First-principles data

DFT-r2SCAN gives Ni2CoTa (space group Amm2, No. 38) a V/N of 11.9 Å³ per atom.
DFT-r2SCAN gives Hf2Ga2Ca3SiO12 (space group I4_1/acd, No. 142) a thermal-conductivity-weighted median phonon mean free path at 300 K from r2SCAN BTE calculations of 52.3 nm and a proportion of heat-carrying phonon scattering due to four-phonon interactions in an r2SCAN BTE calculation at 300 K of 5.0 %.
DFT-r2SCAN predicts that scheelite-type CaMoO4 (space group I41/a) has a static dielectric constant of 10.9. As measured, CaMoO4 (I41/a) has a static permittivity of 10.79 (scheelite, tetragonal, ceramic, microwave dielectric measurement).
time-dependent r²SCAN gives Nb8Li7O24 (space group P1, No. 1) a main peak position of the TDDFT energy-loss function of 25.0 eV.
HSEsol gives Ag2HgSiTe2Se2 (space group C2) a total magnetic moment per atom of 0.00 μB per atom.
DFT-HSE06 gives Zn3O9S2 (space group P2_1/m, No. 11) a calculated smallest valence-to-conduction band separation at the same k-point of 5.62 eV.
r²SCAN+U predicts that NaCuSO4F (space group C2/c, No. 15) has a calculated band gap Eg of 2.55 eV.
DFT-r2SCAN predicts that the (1-20) surface plane of Ce7La4O20 (space group P-1, No. 2) has a surface energy γ of 0.76 J m⁻².
DFT-r2SCAN gives Sr3IrC3N3 (space group P6_3/m, No. 176) a V/N of 18.5 Å³ per atom.
DFT-r2SCAN gives Nb5SiB2 (space group I4/mcm, No. 140) a density ρ of 7.52 g/cm³, an E_compound − E_competing phases of -25 meV per atom, a crystal binding energy relative to isolated atoms of 6.88 eV atom⁻¹ and a total DOS at the Fermi energy of 0.37 per eV per atom.
r²SCAN+rVV10 gives Zn5Se4S (space group I-4, No. 82) a rigidity modulus of 31 GPa and an E of 81 GPa.
Boltzmann equation in r²SCAN predicts that Pt3ZnO6 (space group Cmmm, No. 65) has a proportion of the phonon thermal conductivity due to interband tunnelling at 300 K in r2SCAN of 1.01 %, a ratio of maximum to minimum directional lattice thermal conductivity at 300 K from the Boltzmann transport equation with the r2SCAN functional of 1.67, a smallest principal value of the lattice thermal conductivity tensor at 300 K from the Boltzmann transport equation with r²SCAN of 16.53 W/mK, an average frequency-normalised phonon broadening at 300 K at the r2SCAN level of 1.2 % and an isotropic average of the lattice thermal conductivity tensor at 300 K (Boltzmann transport, r2SCAN meta-GGA) of 21.98 W/mK.